compound, space group, case, functional, remark, result, measured
tetragonal ZnPt4Sc5, "P4/mmm, tetragonal", "(101)-oriented surface, 13.0 Å thick", optB88-vdW, -, density of states within about 0.2 eV of the Fermi energy 0.711 states/eV per atom, -
monoclinic Sb2OSSe, "C2/m, monoclinic", "two-dimensional structure, 2 monolayers", rVV10, -, electron affinity 3.9 eV, -
β′-Cu4Ti, -, "(100)-oriented surface, 11.6 Å thick", r2SCAN, -, mean nearest-neighbour distance 2.504 angstrom; extent of the slab's atomic coordinates along the surface normal 10.68 angstrom; closest atom–atom distance 2.407 angstrom, -
Mn3CrPt12, Im-3m, -, PBEsol, -, density of states within about 0.4 eV of the Fermi energy 0.938 states/eV per atom; spin polarization near the Fermi level 46.01 %; largest on-site spin moment 3.696 Bohr magnetons; magneto-crystalline anisotropy energy per atom (positive values indicate an easy axis) 0.000 meV/atom; magnetocrystalline anisotropy energy density (positive for an easy axis) 0.000 MJ/m³; orbital moment m_orb of the most strongly magnetic element 0.048 Bohr magnetons, -
hexagonal CuCoSr2P2, "P-6m2, hexagonal", "neutral Sr monovacancy, supercell of 24 atoms", r2SCAN+rVV10, -, density of states within about 0.4 eV of the Fermi energy 0.287 states/eV per atom; spin polarization near the Fermi level -16.45 %; largest on-site spin moment 1.681 Bohr magnetons, -
tetragonal PdTi2Si2, "P4/mbm, tetragonal", "neutral antisite Si on the Pd sublattice, supercell of 30 atoms", LDA, -, density of states within about 0.4 eV of the Fermi energy 0.638 states/eV per atom, -
cubic Ni2B, "Fm-3m, cubic", "(311)-oriented surface, 8.7 Å thick", r2SCAN+rVV10, -, density of states within about 0.2 eV of the Fermi energy 0.412 states/eV per atom, -
tetragonal CuLa4Mg, "P4/mmm, tetragonal", -, PET-OMAD-S (machine-learned potential), doubtful: it relaxed to a cell whose proportions differ from the given one's by over 8%, incompressibility 33 GPa, -
rhombohedral SnCdRb2Cl6, "R-3, rhombohedral", "(10-10)-oriented surface, 4.4 Å thick", rVV10, -, ionization potential (IP) 6.5 eV, -
Hg2NbF6, P-31m, -, r2SCAN, -, density of states within about 0.4 eV of the Fermi energy 0.088 states/eV per atom, -
tetragonal InPdTiMg, "P4mm, tetragonal", "Cd substitutional on In, 1 in every 8 substituted", optB88-vdW, -, density of states within about 0.4 eV of the Fermi energy 0.810 states/eV per atom, -
monoclinic Ir3Ru3W2, "Pm, monoclinic", "neutral antisite W on the Ir sublattice (site 1 of 3), supercell of 32 atoms", r2SCAN, -, average outward displacement of the defect's nearest neighbors 0.009 angstrom; max. displacement of host atoms 0.055 angstrom, -
monoclinic Zn2Pd2SrBa, "C2/m, monoclinic", -, MACE-MPA-0 (machine-learned potential), -, average volume per atom 26 Å3/atom, -
rhombohedral InNi8Ca3, "R3m, rhombohedral", "neutral Ni monovacancy (site 3 of 4), 36-site supercell, all Δμ = 0 relative to the elemental phases", AM05, doubtful: it includes the strain energy of another functional's geometry, defect formation enthalpy ΔHf 1.4 eV, -
monoclinic Ti2Ga2O7, "P21/c, monoclinic", -, r2SCAN+D3(BJ)-ATM, doubtful, electron band mass 3.07 m₀, -
trigonal VMnKF6, "P312, trigonal", -, HSE06, -, net spin moment 0.8 Bohr magnetons per atom, -
VMoWSe6, -, two-dimensional structure, PBEsol, -, work function φ 5.2 eV, -
CaMgTi2O6, R3, -, r2SCAN, -, calculated maximum bandgap in the neighbourhood of the Fermi energy 4.001 eV; calculated E_gap (HOMO-LUMO) 4.001 eV, -
osbornite (TiN), -, "Sb substitutional on Ti, 1 in every 27 substituted", PET-OMat-S (machine-learned potential), -, substitution energy E_sub 7.8 eV, -
cubic Co, "Fm-3m, cubic", -, r2SCAN, -, density of states within about 0.4 eV of the Fermi energy 0.726 states/eV per atom; spin polarization near the Fermi level -65.20 %; largest on-site spin moment 1.927 Bohr magnetons, "Co (cubic close-packed (fcc), nanocrystalline, Fm-3m): ordered moment = 1.8 μB (film, 21.6 nm, for Co, 300 K, SQUID magnetometry)"
monoclinic ordered W0.5Mo1.5C, "P2, monoclinic", "neutral C monovacancy (site 4 of 4), supercell of 24 atoms", r2SCAN+SOC, -, density of states within about 0.4 eV of the Fermi energy 0.536 states/eV per atom, -
hexagonal Ti3Zr3GeSi2, "P-62m, hexagonal", "(10-10)-oriented surface, 6.1 Å thick", PBEsol, -, work function φ 3.8 eV, -
TiRh4Zn2Al, P4/mmm, "neutral Ti vacancy, 32-atom cell", PBEsol, -, density of states within about 0.4 eV of the Fermi energy 0.403 states/eV per atom, -
monoclinic GaBiSe3, "P21/m, monoclinic", "(110)-oriented surface, 13.9 Å thick", HSE06, -, electron affinity 4.5 eV, -
tetragonal Tl2SeI4, "I4/mmm, tetragonal", -, PBEsol, -, Debye temperature from elastic wave velocities 107.1 K, -
rhombohedral In2Zn2S5, "R3m, rhombohedral", -, r2SCAN+D3(BJ), -, calculated Eg (direct) 0.411 eV, "band gap = 2.65 eV (IIIa, 77 K, direct, E perpendicular to c, reflection)"
BaTeSe2, C2/c, "(001) surface, 10.8 Å film", r2SCAN, -, ionization potential (IP) 4.9 eV, -
wurtz-stannite CdAg2GeS4, -, "W substitutional on Ag, 1 in every 8 substituted", TM, doubtful: it includes the strain energy of another functional's geometry, substitution energy E_sub 3.1 eV, -
Pd4Au5, I4/mmm, "(100) surface, 4.3 Å film", r2SCAN, -, mean nearest-neighbour distance 2.749 angstrom; extent of the slab's atomic coordinates along the surface normal 2.898 angstrom; closest atom–atom distance 2.677 angstrom, -
CsSrSb, P4/nmm, -, r2SCAN, -, incompressibility 16 GPa, -
hexagonal PtSrSb, "P-6m2, hexagonal", "neutral H interstitial, supercell of 24 atoms", HSE06, -, density of states within about 0.4 eV of the Fermi energy 0.385 states/eV per atom, -
CdHgZn6Te7Se, Cm, -, MACE-MPA-0 (machine-learned potential), -, formation energy from the elements -0.5 eV per atom, -